DFT results

Sn₂TiS₄Te₂ in Cm by rVV10 -> volume 26 Å³ per atom
In₃Cd₂ZnP₃Se₃ in Cm by WC -> volume 26 Å³ per atom
Y₄N₂Br₅Cl in Cm by r²SCAN -> volume 26 Å³ per atom
GaPt₃ in I4/mcm by r²SCAN -> volume 15 Å³ per atom [measured: GaPt3 (P4/mbm): volume = 14.76 Å³/atom (diffraction)]
AgK₂Fr₃Sb₂ in R3̄m by PET-MAD-S 1.6 (machine-learned potential) -> volume 42 Å³ per atom
Sc₃SeTe₂ in C2/m by GGA-PBEsol -> volume 23 Å³ per atom
SnGeSe₄ in P2₁/m by HSE06+D3 -> volume 25 Å³ per atom
indium sulfide in Cmc2₁ by r2SCAN+D3(BJ)-ATM -> volume 24 Å³ per atom [measured: In2S3 (R-3c): volume = 21.83 Å³/atom (diffraction)]
CrMo₂VN₄ in P6̄m2 by r2SCAN+rVV10 -> volume 9 Å³ per atom
Ga₅InCu₂P₄S₄ in I4̄2m by SOGGA11 -> volume 20 Å³ per atom
Al8C2S3O5 in P1 by HSE -> volume 14 Å³ per atom
Cu₈Ti in I4/mmm by GGA-PBEsol -> volume 12 Å³ per atom
Co₂VHfSi₂ in Pmn2₁ by SevenNet-0 (machine-learned potential) -> volume 13 Å³ per atom
Rb₄Cs₄TeSe₃ in I4mm by GGA-PBEsol -> volume 47 Å³ per atom
In₂AuPd₂ in P4/mbm by r²SCAN -> volume 18 Å³ per atom
Ni₆Nb₂Ta₅ in R3̄m by r²SCAN -> volume 14 Å³ per atom
In₂Pt₁₈TiHf₃ in I4mm by GGA-PBEsol -> volume 16 Å³ per atom
InAlPt₂Pd₄ in I4/mmm by GGA-PBEsol -> volume 15 Å³ per atom
CoCr in Pmma by MACE-MPA-0 (machine-learned potential) -> volume 11 Å³ per atom
SnHgAg₂S₂Se₂ in P1 by PET-OMAD-S (machine-learned potential) -> volume 26 Å³ per atom
ZrHfN₂ in C2/m by r²SCAN -> volume 12 Å³ per atom
Ga₂IrO₆ in Pnnm by GGA-PBEsol -> volume 11 Å³ per atom
La2YIn3Se6 in C2/m by GGA-PBEsol -> volume 29 Å³ per atom
Al₂Sr₃Ge₄ in C2/m by MACE-MPA-0+D3(BJ) (machine-learned potential) -> volume 24 Å³ per atom
cubic titanium monoxide by MACE-MPA-0 (machine-learned potential) -> volume 10 Å³ per atom [measured: volume = 9.89 Å³/atom (diffraction)]
Nb₅Ta₄Hf in P4/mmm by PET-OMat-S (machine-learned potential) -> volume 19 Å³ per atom
Co₂Fe₂NbZr in Imm2 by PET-OMat-S (machine-learned potential) -> volume 14 Å³ per atom
TaRu2In in P4/mmm by PET-MAD-S 1.6 (machine-learned potential) -> volume 16 Å³ per atom
Ga₃AlIn₂As₄Sb₂ in P1 by PET-OMAD-S (machine-learned potential) -> volume 26 Å³ per atom
Sc2InN3 in I4/mmm by PET-OMat-S+D3(BJ) (machine-learned potential) -> volume 12 Å³ per atom
AgW₅ in Cmmm by r²SCAN -> volume 16 Å³ per atom
SnZnAg₂O₄ in Pc by SevenNet-0 (machine-learned potential) -> volume 16 Å³ per atom